## Mn3Fe2RuAs3 [Amm2], -0.8% uniaxial strain along [100]
PBE results
density of states within about 0.2 eV of the Fermi level: 0.441 states/eV per atom
spin polarisation near the Fermi level: -42.93 %
largest spin moment on one atom: 3.157 μB
energy relative to the unstrained cell: 0.197 meV/atom
uniaxial stress, positive in tension: -0.580 GPa

## HgZnO2 [P3m1]
PBE results
volume: 15 Å³ per atom

## Cd5MgS3Se3 [P3m1]
MACE-MPA-0 (machine-learned potential) results
bulk modulus: 45 GPa

## copper silver selenide (AgCuSe) [Cmcm], external pressure of 20 GPa
PBEsol results
volume: 14 Å³ per atom
lab value: AgCuSe (Pmmn) at ambient pressure: volume 17.57 Å³/atom (diffraction)

## RhPt [R-3m], ε_biax = -4.5% in the (10-10) plane
PBEsol results
lattice constant a: 2.809 Å
lattice constant c: 12.71 Å
density: 18.03 g/cm³
mean distance to the nearest neighbour: 2.602 Å
shortest distance from Pt to its first shell of neighbours: 2.602 Å
longest distance from Pt to its first shell of neighbours: 2.809 Å

## h-boron nitride
LDA results
remark: doubtful: it includes the strain energy of another functional's geometry
energy relative to the R3m structure: 2.20 meV/atom

## ThCr2Si2-type BaCo2As2
PBE results
energy of formation: -0.6 eV per atom

## MoNbS4 [P-6m2], ε_biax = -1.2% in the (0001) plane
PBE+D3(BJ) results
strain normal to the (0001) plane: 0.268 %